| formula | symmetry | case | experimental value | functional | remark | result |
|---|---|---|---|---|---|---|
| orthorhombic IrO5W | Amm2 | - | - | DFT-PBE | - | cell parameter a 3.790 angstrom; b lattice parameter 3.947 angstrom; unit-cell edge length c 12.45 angstrom; volumetric mass density 8.133 g/cc; average nearest-neighbor distance ⟨dNN⟩ 1.901 angstrom; smallest interatomic separation 1.795 angstrom |
| trigonal C2PbSi | P3m1 | nitrogen replacing carbon (next to 1 Si), 25% N doping | - | DFT-PBEsol | doubtful | net spin magnetic moment per cell 0.187 Bohr magnetons; largest atomic spin magnetic moment 0.049 Bohr magnetons |
| monoclinic S3Ti | P21/m | 2D sheet, 1-layer slab | bulk S3Ti (P21/m): band gap = 1.0 eV | DFT-PBEsol | - | calculated energy gap 0.2 eV |
| 6H-SZn | - | - | SZn (phase not stated): formation enthalpy = -206 kJ/mol (298 K) | PET-OMat-S (machine-learned potential) | - | heat of formation -0.8 eV per atom |
| trigonal C3Ge2Pb | P3m1 | boron replacing germanium (site 2 of 2), 1 out of 8 | - | vdW-DF-cx | doubtful: it includes the strain energy of another functional's geometry | substitution energy 0.0 eV |
| Cu | - | substitutional iron, 1 out of 27 | - | DFT-PBEsol | doubtful | substitution energy 1.3 eV |
| GaAlP2 | P3m1 | neutral P vacancy (site 6 of 6), 36-atom cell, from the pure elements | - | DFT-PBEsol | - | energy of formation 3.4 eV |
| Al2O3 | R-3 | neutral O vacancy, 40-atom cell | - | DFT (r2SCAN) | - | mean outward displacement of first-shell atoms from the defect site -0.031 angstrom; maximum change in position of a host atom 0.149 angstrom |
| Sn2SiGe3 | P3m1 | neutral Sn vacancy (site 1 of 4), 36-atom cell | - | hybrid DFT (HSE06) | doubtful | net spin magnetic moment per cell 0.014 Bohr magnetons |
| trigonal HfS4Sn | P3m1 | zirconium replacing hafnium, 1 out of 4 | - | DFT (LDA) | doubtful: it includes the strain energy of another functional's geometry | substitution energy 0.0 eV |
| trigonal N3Ti2Zr | P-3m1 | - | - | vdW-DF2 | - | DOS near EF (about ±0.4 eV) 0.404 states/eV per atom |
| trigonal As2C2Te | P-3m1 | 2D sheet, 1-layer slab | - | PBEsol+D3(BJ) | - | calculated energy gap 0.0 eV |
| In3AlO6 | Cm | - | - | SevenNet-0 (machine-learned potential) | - | heat of formation -1.8 eV per atom |
| monoclinic B4Fe3Ni | Pm | - | - | DFT-PBEsol | - | net magnetic moment μ 0.3 μB per atom |
| Sr4BiSb | I4mm | (100) surface, 10.0 Å film | - | vdW-DF-cx | doubtful: it includes the strain energy of another functional's geometry | specific surface energy 0.7 J/m² |
| orthorhombic ordered Ba0.5Ca1.5ZnN2 | Amm2 | - | - | MACE-MPA-0 (machine-learned potential) | - | V/N 18 A^3/atom |
| orthorhombic Cd3In | Immm | (010)-oriented surface, 11.1-Å-thick slab | - | DFT-PBEsol | - | average nearest-neighbor distance ⟨dNN⟩ 2.910 angstrom; height difference between the highest and lowest nuclei in the film 8.714 angstrom; smallest interatomic separation 2.910 angstrom |
| Ga2Al2SbAs3 | Fmm2 | - | - | DFT (r2SCAN) | doubtful: it includes the strain energy of another functional's geometry | ΔE_mix vs. P-4m2 GaAlAs2 and P-4m2 GaAlSb2 20.02 meV/atom |
| monoclinic HfO2 | P21/c | (001) surface, 5.2 Å film | - | DFT-PBEsol | - | E_vac − E_VBM 7.2 eV |
| orthorhombic BiO4P | Cmcm | (001)-oriented surface, 7.2-Å-thick slab | - | DFT (r2SCAN) | - | CBM depth below vacuum 2.9 eV |
| cassiterite (O2Sn) | - | with +3% equibiaxial strain applied parallel to (001) | unstrained O2Sn (P42/mnm): a = 4.74, c = 3.187 Å (powder, room-temperature XRD) | DFT-PBE | - | cell parameter a 4.965 angstrom; unit-cell edge length c 3.171 angstrom |
| cubic CoSiV | F-43m | (110)-oriented surface, 9.6-Å-thick slab | - | DFT-PBE | - | average nearest-neighbor distance ⟨dNN⟩ 2.285 angstrom; height difference between the highest and lowest nuclei in the film 7.573 angstrom; smallest interatomic separation 2.250 angstrom |
| triclinic O2Si | P1 | - | - | DFT-PBEsol | - | cell parameter a 4.923 angstrom; b lattice parameter 7.091 angstrom; unit-cell edge length c 7.097 angstrom |
| naquite (FeSi) | - | (001)-oriented surface, 20.0-Å-thick slab | bulk FeSi (B20 cubic chiral, P213): band gap = 0.06 eV (single crystal, electrical resistivity) | DFT (r2SCAN) | doubtful | calculated energy gap 0.0 eV |
| tetragonal CeHfO4 | P4/mmm | - | - | HSEsol | doubtful: it includes the strain energy of another functional's geometry | ΔE_mix vs. Fm-3m CeO2 and Fm-3m HfO2 62.94 meV/atom |
| SrCaBr2Cl2 | R3m | - | - | MACE-MPA-0 (machine-learned potential) | - | V/N 30 A^3/atom |
| trigonal ordered Cd0.25Zn0.75O | P3m1 | - | - | PBEsol+D3(BJ) | - | calculated E_LUMO − E_HOMO 0.198 eV |
| CoRu3Si8 | Pm-3m | - | - | DFT (LDA) | - | V/N 14 A^3/atom |
| monoclinic BiS3Sb | C2/m | - | - | r2SCAN+rVV10 | - | calculated energy gap 0.8 eV |
| rhombohedral Ca2N | R-3m | carbon replacing nitrogen, 25% C doping | - | DFT-PBEsol | doubtful | unit-cell edge length c 19.22 angstrom |
| monoclinic Ge2MoRu | P21 | - | - | PET-OMat-S (machine-learned potential) | without LO-TO splitting | ω_max(Γ) 296 cm-1 |
| trigonal Al2Cu | P-3m1 | - | - | DFT (r2SCAN) | - | cell parameter a 2.824 angstrom; unit-cell edge length c 6.191 angstrom |